{"compound": "MgRu2B2", "space_group": "P4/mbm", "method": "HSE03", "atomic volume [Å³ per atom]": 10.5}
{"compound": "MgTe", "space_group": "F-43m", "system": "-3% biaxial strain in the (111) plane", "experiment": "unstrained MgTe (P63mc): volume = 33.00 Å³/atom (diffraction)", "method": "WC", "atomic volume [Å³ per atom]": 32.2}
{"compound": "Lu2PbI2", "space_group": "R-3m", "method": "optB88-vdW", "atomic volume [Å³ per atom]": 34.6}
{"compound": "SrYZn2Ga2", "space_group": "P-3m1", "method": "GGA-PBEsol", "atomic volume [Å³ per atom]": 21.7}
{"compound": "Pb3CGe2", "space_group": "I-4m2", "method": "r²SCAN", "atomic volume [Å³ per atom]": 27.2}
{"compound": "AcSBr", "space_group": "P4/nmm", "system": "+2.4% [001] uniaxial strain", "method": "vdW-DF2", "atomic volume [Å³ per atom]": 34.9}
{"compound": "Zr3N2", "space_group": "R-3c", "method": "HSE12", "atomic volume [Å³ per atom]": 14.2}
{"compound": "Mn2N", "space_group": "P6_3/mmc", "system": "at a pressure of 4 GPa", "method": "r²SCAN", "atomic volume [Å³ per atom]": 8.5}
{"compound": "Hf2Ag", "space_group": "I4/mmm", "method": "GGA-PBEsol", "atomic volume [Å³ per atom]": 19.9}
{"compound": "Mg3ZnTe4", "space_group": "R-3m", "method": "r2SCAN+D3(BJ)", "atomic volume [Å³ per atom]": 25.1}
{"compound": "CdGePAs", "space_group": "I212121", "method": "r²SCAN", "atomic volume [Å³ per atom]": 23.8}
{"compound": "CsTl2InCl6", "space_group": "R3", "method": "LDA", "atomic volume [Å³ per atom]": 31.9}
{"compound": "TiMo2TaSi4", "space_group": "Pmm2", "method": "GGA-PBEsol", "atomic volume [Å³ per atom]": 14.8}
{"compound": "Bi2O2S", "space_group": "P-3m1", "system": "(0001)-plane biaxial strain: +1%", "method": "AM05", "atomic volume [Å³ per atom]": 18.4}
{"compound": "Mo5W", "space_group": "Cmmm", "method": "r2SCAN+SOC", "atomic volume [Å³ per atom]": 15.7}
{"compound": "Ba3SeO6", "space_group": "R-3", "method": "MACE-MPA-0+D3(BJ) (machine-learned potential)", "atomic volume [Å³ per atom]": 16.1}
{"compound": "chalcopyrite CuAlS2", "system": "+2% [001] uniaxial strain", "experiment": "unstrained CuAlS2 (I-42d): volume = 18.57 Å³/atom (diffraction)", "method": "r²SCAN", "atomic volume [Å³ per atom]": 18.4}
{"compound": "In3AlAs4", "space_group": "Pmm2", "method": "GGA-PBEsol", "atomic volume [Å³ per atom]": 26.7}
{"compound": "Mg4Mn4Si3Ge", "space_group": "I4mm", "method": "r2SCAN+rVV10", "remark": "not the ground state", "atomic volume [Å³ per atom]": 15.8}
{"compound": "LiZrBi", "space_group": "P4/nmm", "method": "MACE-MPA-0 (machine-learned potential)", "atomic volume [Å³ per atom]": 24.5}
{"compound": "Ga2Al2N3Sb", "space_group": "Cmm2", "method": "PET-OMAD-S (machine-learned potential)", "atomic volume [Å³ per atom]": 14.5}
{"compound": "MgZrN2", "space_group": "R-3m", "system": "(0001)-plane biaxial strain: -1%", "method": "MACE-MPA-0+D3(BJ) (machine-learned potential)", "atomic volume [Å³ per atom]": 11.1}
{"compound": "anti-CdI2-type Ta2C", "system": "(11-20)-plane biaxial strain: +0.8%", "experiment": "unstrained Ta2C (P-3m1): volume = 13.77 Å³/atom (293 K, diffraction)", "method": "GGA-PBEsol", "atomic volume [Å³ per atom]": 13.8}
{"compound": "YIrGa5", "space_group": "P4/mmm", "method": "r²SCAN", "atomic volume [Å³ per atom]": 18.1}